{"compound": "TiTaNbC₃ (titanium tantalum niobium carbide)", "space_group": "Imm2", "system": "(010)-oriented surface, 8.8-Å-thick slab", "method": "DFT-PBEsol", "N(E) within ~0.2 eV of E_F [states/eV per atom]": 0.243}
{"compound": "LiSn intermetallic", "space_group": "P2/m", "system": "(110)-oriented surface, 5.4-Å-thick slab", "method": "DFT-PBE", "remark": "doubtful", "N(E) within ~0.2 eV of E_F [states/eV per atom]": 0.401}
{"compound": "zinc-blende SnC", "space_group": "F-43m", "method": "DFT-PBE", "cell volume per atom [A^3/atom]": 16.4}
{"compound": "PtCrSb2", "system": "(10-10) film, about 7 Å thick", "method": "DFT (LDA)", "N(E) within ~0.2 eV of E_F [states/eV per atom]": 0.528, "spin polarization P close to the Fermi level [%]": 30.16, "highest spin moment of any atom [Bohr magnetons]": 2.896}
{"compound": "AlB2-type ZrB2", "space_group": "P6/mmm", "system": "Ta substituting for Zr, 1 in 8", "method": "DFT-r2SCAN", "substitutional energy [eV]": 1.07}
{"compound": "SrCuNiAs₂ (strontium copper nickel arsenide)", "space_group": "I4̄m2", "system": "(100)-oriented surface, 6.2-Å-thick slab", "method": "DFT-PBEsol", "surface energy σ [J m⁻²]": 1.04}
{"compound": "TiAl₄ intermetallic", "space_group": "Immm", "system": "(001)-oriented surface, 14.0-Å-thick slab", "method": "DFT-PBE", "work function [eV]": 4.64}
{"compound": "Ni₂CuAl intermetallic", "space_group": "Pmm2", "system": "(110)-oriented surface, 8.3-Å-thick slab", "method": "DFT-PBE", "work function [eV]": 4.75}
{"compound": "CuGaW₂O₈ (copper gallium tungsten oxide)", "space_group": "P2", "system": "P_O (site 4 of 4), on 1 of 16 sublattice sites", "method": "DFT-HSE06", "remark": "doubtful", "calculated largest eigenvalue gap in the neighborhood of the Fermi level [eV]": 0.515, "total magnetic moment per cell [Bohr magnetons]": 1, "highest spin moment of any atom [Bohr magnetons]": 0.655}
{"compound": "(100)-oriented ordered Sc₀.₈In₀.₂N surface", "space_group": "C2/m", "system": "13.8-Å-thick slab", "method": "PET-MAD-S 1.6 (machine-learned potential)", "surface energy σ [J m⁻²]": 3.51}
{"compound": "CNTi₂", "space_group": "R3̄m", "system": "O_N, x_O = 25%", "method": "vdW-DF2", "N(E) within ~0.4 eV of E_F [states/eV per atom]": 0.358}
{"compound": "HfVTe₄ (hafnium vanadium telluride)", "space_group": "P2/m", "system": "nanosheet, 1L", "method": "rev-vdW-DF2", "work function [eV]": 5.06}
{"compound": "2H-SnS2", "space_group": "P-3m1", "system": "sheet, 2 layers", "method": "DFT (LDA)", "ionization energy [eV]": 6.88, "observed": "SnS2 (P-3m1): ionisation energy 6.44 eV (single crystal, 300 K, slight surface contamination, possible band bending, XPS)"}
{"compound": "ordered Ta₀.₅Nb₀.₅N", "space_group": "Pmc2₁", "method": "PET-OMAD-S (machine-learned potential)", "formation energy from the elements [eV per atom]": -0.91}
{"compound": "Ge₂Si", "space_group": "I4̄m2", "system": "Bi_Ge (next to 4 Ge), on 1 of 20 sublattice sites", "method": "DFT-r2SCAN", "substitutional energy [eV]": 1.58}
{"compound": "beta-Sn", "space_group": "I41/amd", "system": "(100) surface, 14.6 Å film", "method": "DFT-PBEsol", "work function [eV]": 4.19, "observed": "work function 4.4 eV ((100) face)"}
{"compound": "SrZn₂As₂ (strontium zinc arsenide)", "space_group": "P3̄m1", "system": "(112̄0)-oriented surface, 8.5-Å-thick slab", "method": "DFT-HSE06", "ionization energy [eV]": 4.26}
{"compound": "Se₃TeTiZr", "system": "nanosheet", "method": "DFT (LDA)", "remark": "doubtful: it includes the strain energy of another functional's geometry", "formation energy from the elements [eV per atom]": -1.04}
{"compound": "Mn₃Zn₂Al intermetallic", "space_group": "P4/mmm", "system": "(110)-oriented surface, 3.9-Å-thick slab", "method": "AM05", "work function [eV]": 3.89}
{"compound": "Ga₂AlBi₃ intermetallic", "space_group": "I4̄m2", "system": "(100)-oriented surface, 6.7-Å-thick slab", "method": "DFT-PBEsol", "work function [eV]": 4.43}
{"compound": "NiAs-type platinum monobismuthide", "space_group": "P6₃/mmc", "system": "Sn_Bi, x_Sn = 12.5%", "method": "DFT-PBEsol", "cell parameter a [Å]": 4.332, "cell parameter along the c axis [Å]": 5.489, "average distance from the dopant site to its 6 nearest neighbors [Å]": 2.759, "volumetric strain based on volume per atom [%]": -1.365}
{"compound": "Al2AsBi", "space_group": "R3m", "system": "(11-20) surface, 8.4 Å film", "method": "DFT-r2SCAN", "electron affinity (EA) [eV]": 3.99}
{"compound": "CaO₆SnSrTi", "space_group": "Pmmm", "method": "DFT (LDA)", "remark": "doubtful: it includes the strain energy of another functional's geometry", "formation energy from the elements [eV per atom]": -2.99}
{"compound": "InGa2Al4PAs6", "space_group": "Cm", "method": "GFN1-xTB (tight binding)", "cell volume per atom [A^3/atom]": 22.6}
{"compound": "NbMoCo₄ intermetallic", "space_group": "F4̄3m", "method": "DFT-PBE", "N(E) within ~0.4 eV of E_F [states/eV per atom]": 1.679}
{"compound": "ordered Si₀.₇₅Ge₀.₂₅O₂", "space_group": "Immm", "method": "PBE+D3", "remark": "doubtful: it includes the strain energy of another functional's geometry", "formation energy from the elements [eV per atom]": -2.36}
{"compound": "ordered Ga₀.₇₅Al₀.₂₅N", "space_group": "P3m1", "system": "Ge_Al, on 1 of 4 sublattice sites", "method": "DFT-PBEsol", "cell parameter a [Å]": 3.181, "cell parameter along the c axis [Å]": 10.34, "average distance from the dopant site to its 4 nearest neighbors [Å]": 1.952, "volumetric strain based on volume per atom [%]": 1.631}
{"compound": "CoNiCu intermetallic", "space_group": "Imm2", "system": "(110)-oriented surface, 10.1-Å-thick slab", "method": "revPBE", "N(E) within ~0.2 eV of E_F [states/eV per atom]": 1.073, "spin polarization P close to the Fermi level [%]": -72.70, "highest spin moment of any atom [Bohr magnetons]": 1.819}
{"compound": "B2 CoAl", "space_group": "Pm-3m", "system": "(110) surface, 5.9 Å film", "method": "DFT-PBEsol", "N(E) within ~0.2 eV of E_F [states/eV per atom]": 0.840}
{"compound": "HfWN₂ (hafnium tungsten nitride)", "space_group": "P6̄m2", "system": "(112̄0)-oriented surface, 7.3-Å-thick slab", "method": "PET-OMat-S (machine-learned potential)", "surface energy σ [J m⁻²]": 1.99}
{"compound": "alpha-germanium monosulfide", "system": "nanosheet, number of layers: 2", "method": "HSE06@PBE", "electron affinity (EA) [eV]": 3.18, "observed": "GeS (Pnma): electron affinity 4.11 eV (photoemission ionisation energy minus band gap)"}
{"compound": "ordered GaP₀.₈Sb₀.₂", "space_group": "Imm2", "method": "DFT-PBE", "cell volume per atom [A^3/atom]": 22.4}